Within r2SCAN, In1 Pd4 Pt2 (space group C2/m, #12) is found to have a volume of 16 Å³/atom.
IrRu3O8 (space group R-3) was studied in PBEsol, where its volume equals 9 Å³/atom.
Lu1 Si2 Y1 (space group Pm, #6) was studied in HSE06, where its volume equals 21 Å³/atom.
Pb3SnS4 (space group C2/m) was studied in r2SCAN, where its volume equals 26 Å³/atom.
Within r2SCAN, Bi2 S1 Y3 (space group P-3m1, #164) is found to have a volume of 28 Å³/atom.
Be8 O3 Se5 (space group Cm, #8) was studied in r2SCAN, where its volume equals 13 Å³/atom.
Ag1 Au1 Hf2 Zr4 (space group P4/mmm, #123) was studied in r2SCAN, where its volume equals 21 Å³/atom.
Ti6CSb2 (space group Fm-3m) was studied in PBEsol, where its volume equals 16 Å³/atom.
B1 Pt2 (space group P63/mmc, #194) was studied in r2SCAN, where its volume equals 13 Å³/atom.
Within HSE06, Au2 Cu3 Sn1 (space group C2, #5) is found to have a volume of 16 Å³/atom.
As1 Ga1 In1 N1 (space group Pmc21, #26) was studied in r2SCAN, where its volume equals 19 Å³/atom.
Within r2SCAN, Mo2 Ru3 W1 (space group P-6m2, #187) is found to have a volume of 15 Å³/atom.
Ir1 O4 Y1 (space group P21/c, #14) was studied in SevenNet-0 (machine-learned potential), where its volume equals 12 Å³/atom.
Experimentally, Au1 Ca1 Sb1 (P63/mmc) has a volume of 23.85 Å³/atom (diffraction). Within PET-MAD-S 1.6 (machine-learned potential), Au1 Ca1 Sb1 (space group P63mc, #186) is found to have a volume of 25 Å³/atom.
ordered KFeAl0.5Ga0.5H6 (space group C2, #5) was studied in r2SCAN, where its volume equals 10 Å³/atom.
Within r2SCAN+D3(BJ), Rh2Pd3 (space group R-3m) is found to have a volume of 14 Å³/atom.